crystal; space group; case; measured; theory; remark; volume per atom [Å³ per atom]
Co3FeMnNi3; P4mm; +4.5% axial strain in the [001] direction; -; CHGNet 0.3.0 (machine-learned potential); -; 11.1
CoIn3; P42/mnm; +1.5% biaxial strain in the (001) plane; unstrained CoIn3 (P42/mnm): volume 20.68 Å³/atom (diffraction); PET-OMAD-S (machine-learned potential); -; 20.3
VSi; Cmmm; -; -; DFT-r2SCAN; -; 12.7
AgCu2In; F-43m; at 4 GPa; -; DFT-r2SCAN; -; 15.0
Pb2AsTaO6; Amm2; +2% uniaxial strain along [001]; -; PET-OMAD-S (machine-learned potential); -; 14.8
BaAl2B2O7; R32; -; -; DFT-PBEsol; -; 14.8
AsNb; I4_1md; -2% equibiaxial strain in (110); unstrained AsNb (I41md): volume 17.39 Å³/atom (diffraction); DFT-PBEsol; -; 16.6
H4PbSn; P4/nmm; -; -; rVV10; -; 14.1
Cl4K2Pd; P4/mmm; -; volume 28.77 Å³/atom (diffraction); PET-OMAD-S (machine-learned potential); -; 28.5
2H-Se2Ta; -; -; volume 21.58 Å³/atom (diffraction); PBE+D3(BJ); -; 21.5
CaCo2Mg9; P6/mmm; -1.6% axial strain in the [1-100] direction; -; CHGNet 0.3.0 (machine-learned potential); -; 21.9
MoO6Re; Cmmm; +1.5% equibiaxial strain in (100); -; PET-MAD-S 1.6 (machine-learned potential); -; 15.0
CoCuAl3; I4mm; -1% biaxial strain in the (001) plane; -; DFT-PBEsol; -; 12.8
BiK6O8Sb; P2; -; -; MACE-MPA-0 (machine-learned potential); -; 17.8
AlCo3FePd3; P-4m2; -; -; DFT-PBEsol; -; 12.6
Au3Cu2Pd2Si3; P2/m; -0.8% axial strain in the [010] direction; -; DFT-PBEsol; -; 15.2
AsFSrZn; P4/nmm; -; -; DFT-PBEsol; -; 18.6
Co6MnO8; Fm-3m; -; -; DFT-PBE; not the ground state; 10.0
AuNi6Al; P4/mmm; -; -; EAM (force field); -; 12.3
Ga2Al2N3P; P3m1; -; -; DFT-PBE; -; 13.2
C2HfSi; P6_3mc; at 5 GPa; -; DFT-PBEsol; -; 12.6
CoPdTe4; P2/m; -; -; DFT (LDA); -; 22.3
B2 CoTi; Pm-3m; -; -; EAM (force field); -; 14.2
AsIn4Sb3; Amm2; -; -; DFT-r2SCAN; -; 33.5
GaN2Sc; P-4m2; -; -; DFT-PBEsol; -; 12.8
AlGaN4Sc2; R3m; -; -; DFT (LDA); -; 9.8
KMgBi; P4/nmm; -; -; DFT-PBEsol; -; 33.0
Ag2As2HgMgS6; P1; -0.75% axial strain in the [100] direction; -; DFT-r2SCAN; -; 22.2
InGa5PAs5; Cm; -1.5% biaxial strain in the (010) plane; -; DFT-PBE; -; 23.6
Ag3Sn; Pm-3m; -; Ag3Sn (Pmmn): volume 18.49 Å³/atom (diffraction); SevenNet-l3i5 (machine-learned potential); -; 19.6
CdMgSe4Zn2; P3m1; -; -; MACE-MPA-0 (machine-learned potential); -; 26.2
GaZn2; I4/mmm; -; -; MACE-MPA-0 (machine-learned potential); -; 16.5